DFT results

r²SCAN gives an antimony-on-tellurium substitution (Sb_{Te}) in CdHgSeTe (space group Pmm2) (12.5% Sb-doped) a theoretical occupied-unoccupied gap of 0.000 eV.
GGA-PBE predicts that Pd₂GeSi (010) (space group P2₁/m) (5.2-Å-thick slab) (remark: doubtful: it includes the strain energy of another functional's geometry) has a γ_surf of 1.26 J/m².
PBE+D4 gives the (110) surface of zinc-blende ZnSe (space group F-43m) (6.0 Å film) an ionization potential of 5.62 eV. In the lab, it shows an ionisation energy of 6.82 eV ((110) face).
GGA-PBE gives the (001) surface of orthorhombic CoTe2 (space group Pnnm) (9.8 Å film) a spin polarization ratio near the Fermi energy of 8.19 % and a maximum spin magnetic moment on a single atom of 0.242 Bohr magnetons.